DFT results

Compound & Symmetry & System & Functional & Remark & Result & experimental value \\
\hline
Al6Si5 & No. 167 & under an applied pressure of 20 GPa & HSE06 & - & volume change -15.78 % & - \\
PbSr3H2 & No. 63 & - & PBEsol & - & Hill shear modulus 18.63 GPa; Young's modulus E in the Hill approximation 45.93 GPa; νH 0.232; longitudinal wave velocity of the polycrystalline aggregate 3.295 km s⁻¹; S-wave velocity of the polycrystalline material 1.946 km s⁻¹; Debye temperature from elastic wave velocities 215.2 K & - \\
CsH3Zn2S2O10 & C2/m & - & PBEsol & - & S-wave velocity of the polycrystalline material 2.205 km s⁻¹; Debye temperature from elastic wave velocities 311.7 K & - \\
Ca2B2SiO7 & No. 113 & uniaxial [100] strain of -2% & PBEsol & - & atomic volume 10.0 Å3/atom & unstrained Ca2B2SiO7 (P-421m): volume = 10.19 Å³/atom (diffraction) \\
Al3SiCP2N & No. 6 & cell parameters taken from Ga3SiCP2N & HSE06 & - & calculated lowest direct band-gap energy E_dir 1.437 eV & - \\
SnZnP14 & No. 62 & uniaxial [010] strain of +3% & PBEsol & without LO-TO splitting & top zone-centre optical mode 456 cm^-1 & - \\
ordered PtS1.25Te0.75 & No. 6 & +3% [100]/[010] shear strain & rev-vdW-DF2 & - & calculated bandgap 0.00 eV & - \\
AgAu & No. 141 & starting space group Fddd & BEEF-vdW & - & bulk modulus 95 GPa & - \\
C5H6N2O5 & P-1 & - & r2SCAN+D3(BJ) & doubtful: the cell isn't fully relaxed & formation enthalpy -0.73 eV atom⁻¹ & - \\
Lu4AsTe3 & No. 65 & - & r2SCAN+rVV10 & - & DOS within ~0.2 eV of EF 0.359 states/eV per atom & - \\
Zn2CuMgSe4 & No. 121 & - & PET-OMat-S (machine-learned potential) & - & bulk modulus 54 GPa & - \\
Zn2Rh4HfSi & No. 123 & - & HSE06 & - & formation enthalpy -0.99 eV atom⁻¹ & - \\
PdZr3Hf3Sb2 & No. 189 & +4.5% (0001) biaxial strain, out-of-plane dimension fixed & SCAN & - & DOS within ~0.2 eV of EF 0.559 states/eV per atom & - \\
FeBr4 & No. 121 & - & HSE06+D3(BJ) & - & max. atomic spin moment ms 3.789 μB & - \\
GaSeBr7 & Pc & +2% uniaxial strain along [100] & GW (G0W0 from PBEsol) & - & calculated bandgap 3.73 eV & - \\
BiCu3S4 & No. 215 & - & MACE-MPA-0 (machine-learned potential) & - & longitudinal wave velocity of the polycrystalline aggregate 3.735 km s⁻¹; S-wave velocity of the polycrystalline material 1.497 km s⁻¹; Debye temperature from elastic wave velocities 184.5 K & - \\